DFT results

SCAN run on AlFe2V [#225] finished: theoretical band gap = 0.29 eV
MS-PBEl run on HfPd2In [P4/mmm], -1.5% uniaxial strain along [100] finished: theoretical band gap = 0.00 eV [measured: unstrained HfPd2In (Heusler, Fm-3m): band gap = 0 eV (a metal, no gap)]
HSE06 run on Mo5Zr3 [#229] finished: theoretical band gap = 0.00 eV
evGW0@PBEsol run on AlKTe2 [#84], (001) biaxial strain, ε = -1.5% finished: theoretical band gap = 3.55 eV
AK13 run on BeNa2GeAs2 [#156] finished: theoretical band gap = 2.00 eV
HSE06 run on TiMg2S4 [#164] finished: theoretical band gap = 2.47 eV
HSE06 run on C24H56BiI9N4 [#2], [010] axis strained uniaxially by -1.5% finished: theoretical band gap = 2.92 eV [measured: unstrained C24H56BiI9N4 (P-1): optical gap = 1.58 eV (absorption onset)]
HSE06 run on MnGeTe3 [#148], magnetic ordering: ferromagnetic finished: theoretical band gap = 0.00 eV
PBEsol+D3(BJ) run on Ga2Al2Sb3As [#156] (remark: doubtful: the gap is so narrow that the bands may be crossed or inverted) finished: theoretical band gap = 0.03 eV
HSEsol run on Cu5PtCo [#160], (0001) biaxial strain, ε = +2.4% finished: theoretical band gap = 0.00 eV
MS1 run on Ir3Si [I4/mcm] finished: theoretical band gap = 0.00 eV
PBEsol run on Zn3Pb2SeTe4 [#107] finished: theoretical band gap = 0.00 eV
Hartree-Fock run on CdP2 [#33], P = 3 GPa finished: theoretical band gap = 7.58 eV [measured: CdP2 (P43212) at ambient pressure: band gap = 2.06 eV (single crystal, 300 K)]
r2SCAN+rVV10+SOC run on W3NbS4Se4 [#44], [001] axis strained uniaxially by +3% finished: theoretical band gap = 0.00 eV
LDA run on SiCoGe [#62] finished: theoretical band gap = 0.00 eV
DD-r2SCANH run on B2SbAs [P-4m2] finished: theoretical band gap = 1.13 eV